Simulation summary

RPBE gives ZrHf₂CN₂ (space group C2) (C2 atomic arrangement) (remark: doubtful: it includes the strain energy of another functional's geometry) an energy of formation of -1.51 eV per atom. revPBE predicts that NiZnO2 (space group Cm) (remark: not the ground state; doubtful: it includes the strain energy of another functional's geometry) has an energy of formation of -0.77 eV per atom. revTPSS gives gray tin (elemental tin) (remark: without LO-TO splitting) a top optical phonon of 187 cm⁻¹. In the lab, Sn (alpha-Sn, diamond structure, Fd-3m) shows a highest zone-centre phonon of 197 cm⁻¹ (film, Raman spectroscopy). PBE predicts that SrCaTi2O6 (space group P4/mmm) has a lattice constant a of 3.912 Å, a lattice constant c of 7.820 Å, a density of 4.433 g/cm³, a mean distance to the nearest neighbour of 2.109 Å, a shortest distance from O to its first shell of neighbours of 1.929 Å and a longest distance from O to its first shell of neighbours of 1.981 Å.